{"formula": "Al5GaN6", "sg": "P31m", "case": "Zn substituting for Al (site 2 of 2), 20% Zn", "xc": "LAK", "M_tot per cell [Bohr magnetons]": 0.994, "largest local spin magnetic moment μ_spin [Bohr magnetons]": 0.198}
{"formula": "HfTiGe2Si2", "sg": "C2", "case": "(100) surface, 6.5 Å film", "xc": "PET-OMat-S (machine-learned potential)", "γ_surf [J m-2]": 1.51}
{"formula": "(10-11)-oriented Y₂TeO₆ surface", "sg": "#148", "case": "14.7 Å film", "xc": "DFT (PBEsol)", "average distance from each atom to its closest neighbor [Å]": 1.969, "slab thickness d between the centres of the outermost atoms [Å]": 13.18, "shortest interatomic distance d_min [Å]": 1.884}
{"formula": "Mg2Ge3O8", "sg": "C2/m", "xc": "r2SCAN meta-GGA", "formation energy [eV/atom]": -2.24}
{"formula": "Hf₂ZrAl", "sg": "#25", "xc": "r2SCAN meta-GGA", "remark": "doubtful: it includes the strain energy of another functional's geometry", "formation energy [eV/atom]": -0.15}
{"formula": "(100)-oriented ordered Sn₀.₂Ge₀.₈ surface", "sg": "#12", "case": "6.1 Å film, hydrogen-capped", "xc": "r2SCAN meta-GGA", "electron affinity χ [eV]": 3.61}
{"formula": "(110)-oriented CoNiAl₂ surface", "sg": "#123", "case": "8.2 Å film", "xc": "SevenNet-l3i5 (machine-learned potential)", "γ_surf [J m-2]": 1.57}
{"formula": "WSSe", "sg": "#164", "case": "sheet, 2 layers", "xc": "r2SCAN meta-GGA", "ionization potential [eV]": 5.80}
{"formula": "Rb₅CuSe₃", "sg": "#157", "case": "Te_{Se}, 1 in 9", "xc": "DFT (PBE)", "substitutional energy [eV]": 0.22}
{"formula": "KO₃Cl phase II", "case": "Ba_{K}, 1 in 7", "xc": "DFT (PBE)", "remark": "doubtful: it includes the strain energy of another functional's geometry", "substitutional energy [eV]": 0.23}
{"formula": "(101)-oriented phi-AgIn₂ surface", "case": "4.5 Å film", "xc": "DFT (PBE)", "γ_surf [J m-2]": 0.51}
{"formula": "ordered CrBr₀.₅Cl₂.₅", "case": "sheet", "xc": "PBE+rVV10L+U", "remark": "doubtful: it includes the strain energy of another functional's geometry", "ΔE_mix vs. isostructural 2D CrBr₃ and 2D CrCl₃ [meV/atom]": 1.871}
{"formula": "Mg2Zn5CdO8", "sg": "Pm", "xc": "MACE-MPA-0+D3(BJ) (machine-learned potential)", "bulk elastic modulus [GPa]": 125}
{"formula": "TaS", "sg": "P-6m2", "case": "(11-20) surface, 8.2 Å film", "xc": "DFT (PBE)", "density of states N(E) averaged over approximately EF ± 0.2 eV [states/eV per atom]": 0.724}
{"formula": "(0001)-oriented tin dioxide surface", "sg": "#154", "case": "6.3 Å film", "xc": "MACE-MPA-0 (machine-learned potential)", "γ_surf [J m-2]": 0.62}
{"formula": "zinc-blende InSb", "sg": "F-43m", "case": "neutral In-on-Sb antisite, 32-atom cell", "xc": "DFT (PBEsol)", "average nearest-neighbor outward relaxation at the defect site [Å]": -0.035, "largest displacement magnitude among host-lattice atoms [Å]": 0.035}
{"formula": "WGeSi", "sg": "Cmcm", "case": "(001) surface, 11.6 Å film", "xc": "r2SCAN meta-GGA", "electron work function [eV]": 4.38}
{"formula": "NbMoN₂", "sg": "#25", "case": "Nb_{Mo}[0], 32-atom cell", "xc": "r2SCAN meta-GGA", "average nearest-neighbor outward relaxation at the defect site [Å]": 0.005, "largest displacement magnitude among host-lattice atoms [Å]": 0.017}
{"formula": "AlBN₂", "sg": "#115", "case": "Si_{Al}, 1 in 8", "xc": "DFT-LDA", "remark": "doubtful: it includes the strain energy of another functional's geometry", "substitutional energy [eV]": 1.77}
{"formula": "w-BN", "sg": "P63mc", "case": "(11-20) surface, 8.9 Å film", "xc": "DFT (PBE)", "remark": "doubtful: it includes the strain energy of another functional's geometry", "γ_surf [J m-2]": 2.20}
{"formula": "(010)-oriented ordered NbAs₀.₅P₀.₅ surface", "sg": "#44", "case": "8.5 Å film", "xc": "CHGNet 0.3.0 (machine-learned potential)", "γ_surf [J m-2]": 1.46}
{"formula": "(11-20)-oriented ordered Ga₀.₅Al₀.₅P surface", "sg": "#156", "case": "5.8 Å film", "xc": "LAK", "electron affinity χ [eV]": 4.41}
{"formula": "TaMoS₃Se", "sg": "#156", "xc": "r2SCAN+rVV10", "density of states N(E) averaged over approximately EF ± 0.4 eV [states/eV per atom]": 0.327}
{"formula": "Si4GeC2Sn", "sg": "Cm", "xc": "GFN1-xTB (tight binding)", "volume [Å³ per atom]": 17.4}
{"formula": "CsCl-type rhodium aluminide", "xc": "DFT (PBEsol)", "νH": 0.288, "speed of sound (longitudinal, polycrystalline) [km/s]": 6.550, "transverse acoustic velocity vT in polycrystalline form [km/s]": 3.574, "Debye temperature from elastic constants [K]": 503.1}
{"formula": "Y₃In₂Al₃N₈", "sg": "#8", "xc": "DFT (PBEsol)", "volume [Å³ per atom]": 11.7}
{"formula": "(010)-oriented W₂MoGeSi₅ surface", "sg": "#42", "case": "6.8 Å film", "xc": "DFT-LDA", "γ_surf [J m-2]": 2.66}
{"formula": "SnPb₃S₂Se₂", "case": "sheet", "xc": "DFT-LDA", "remark": "doubtful", "ionization potential [eV]": 4.75}
{"formula": "(001)-oriented monoclinic hafnium oxide surface", "case": "7.9 Å film", "xc": "r2SCAN meta-GGA", "γ_surf [J m-2]": 1.60}
{"formula": "(311)-oriented cubic lanthanum dihydride surface", "case": "10.1 Å film", "measured": "bulk LaH2 (Fm-3m): band gap = 0 eV (metallic, no gap)", "xc": "DFT (PBEsol)", "theoretical VBM–CBM gap [eV]": 0.00}
{"formula": "GeBiSbTe₄", "sg": "#160", "xc": "r2SCAN+rVV10", "formation energy [eV/atom]": -0.14}
{"formula": "(100)-oriented CaBeZnGe₂ surface", "sg": "#129", "case": "4.0 Å film", "xc": "DFT (PBE)", "electron work function [eV]": 3.87}